Calculated properties

ZrSiO4 (Pmmm) (at 5 GPa) was studied in r²SCAN, where its cell volume per atom equals 10.3 Å^3/atom. As measured, ZrSiO4 (I41/amd) at ambient pressure has a volume of 10.91 Å³/atom (diffraction).

SnSi2O6 (C2) (at 6 GPa) was studied in GGA-PBE, where its computed direct band gap equals 3.591 eV.

GaAlN2 (R3m) was studied in GGA-PBE, where its computed direct band gap equals 2.523 eV.

cubic TiPbO3 (relaxed from Pmmm) was studied in B3LYP, where its computed direct band gap equals 3.083 eV.

CsCl-type InRh (Pm-3m) was studied in AM05, where its density of states within about 0.2 eV of the Fermi energy equals 0.561 states/eV per atom and its ⟨v_F⟩ equals 4.055 10⁵ m/s.

A sheet of Ge3S5Te (on the lattice of Hf3S5Te) was studied in PBE+SOC (remark: doubtful), where its WF equals 5.53 eV.

Within MACE-MPA-0 (machine-learned potential), V3Ga3N8 (P-6) (-1.6% strain applied along the [11-20] axis) is found to have a cell volume per atom of 13.3 Å^3/atom.

Y2GeO5 (C2/c) was studied in GGA-PBE, where its lattice parameter a equals 14.93 Å, its lattice parameter b equals 6.920 Å, its cell parameter along the c axis equals 10.61 Å, its theoretical density equals 4.706 g/cm3, its average nearest-neighbor distance ⟨d_NN⟩ equals 1.933 Å and its lattice parameter β (conventional cell) equals 121.7 °. In the lab, it shows b = 6.829 Å (300 K, powder XRD, on the paper's own axes). In the lab, Y2GeO5 (phase not stated) shows a density of 4.83 g/cm³.

ZnCu2O4 (I41/amd) (-0.5% (100) biaxial strain) was studied in GGA-PBEsol, where its E_strain equals 0.444 meV/atom and its ⟨σ_∥⟩ (tension positive) equals -0.951 GPa.

Within GGA-PBEsol, brookite TiO2 (+1.2% (001) biaxial strain) is found to have a computed energy gap of 2.29 eV. In the lab, unstrained TiO2 (brookite, Pbca) shows a band gap of 3.0 eV.

Si3Sn (Fm-3m) was studied in GGA-PBEsol, where its density of states within about 0.2 eV of the Fermi energy equals 0.598 states/eV per atom and its ⟨v_F⟩ equals 11.76 10⁵ m/s.

Within HSE06@PBE, alpha-BeSO4 is found to have a computed direct band gap of 9.012 eV.

tausonite (TiSrO3) (at 6 GPa) was studied in GGA-PBEsol, where its CBM effective mass equals 0.52 m_e. When TiSrO3 (Pm-3m) is measured, the electron mass is 1.8 mₑ (roughly, a density-of-states mass, at light doping, below 9 K, from the electronic specific heat, on Nb-doped single crystals).

Within rSCAN, TiZrO4 (P-4m2) (at 5 GPa) (remark: doubtful) is found to have a hole effective mass (harmonic mean over directions) of 1.207 m_e.

Within PBE0, Sc2LaAlO6 (R3) is found to have a computed direct band gap of 6.670 eV.

Within GGA-PBE, Ta2Se8I (I422) (+1.6% (001) biaxial strain) is found to have an E_strain of 0.823 meV/atom and a ⟨σ_∥⟩ (tension positive) of 0.494 GPa.

Within PBEsol+D3, Al2In4As5Sb (Cm) (remark: doubtful: it includes the strain energy of another functional's geometry) is found to have a formation enthalpy of -0.20 eV atom⁻¹.

Sn4ZnPdY2 (P4/mmm) (using the Y2PdCdSn4 cell parameters) was studied in DFT-LDA, where its computed energy gap equals 0.00 eV.

Co3NiSi4 (R3) (-3% biaxial strain in the (0001) plane) was studied in WC, where its density of states within about 0.2 eV of the Fermi energy equals 0.407 states/eV per atom, its E_strain equals 28.41 meV/atom and its ⟨σ_∥⟩ (tension positive) equals -14.49 GPa.

Within PBE+U, V2MnMg2O8 (C2/c) is found to have a largest on-site spin moment of 4.550 μB.

In2PAs (P-4m2) was studied in DFT-LDA, where its frequency of the lowest Γ-point optical mode (negative values denote imaginary frequencies) equals 55.99 cm^-1.

V3NbSi3Ge (Pm) was studied in r²SCAN, where its density of states within about 0.2 eV of the Fermi energy equals 0.505 states/eV per atom.

TlGaTe2 (I4/mcm) (-4.5% uniaxial strain along [001]) was studied in GW (G0W0@PBEsol), where its computed energy gap equals 0.62 eV. Experimentally, unstrained TlGaTe2 (I4/mcm) has a band gap of 0.84 eV (thermal gap from electrical transport).

cubic perovskite BaGeO3 (relaxed from C2/m) was studied in r²SCAN, where its theoretical density equals 7.110 g/cm3, its average nearest-neighbor distance ⟨d_NN⟩ equals 2.122 Å, its lattice parameter a equals 3.920 Å and its closest interatomic contact involving barium equals 2.772 Å. As measured, BaGeO3 (hexagonal) has a density of 4.73 g/cm³.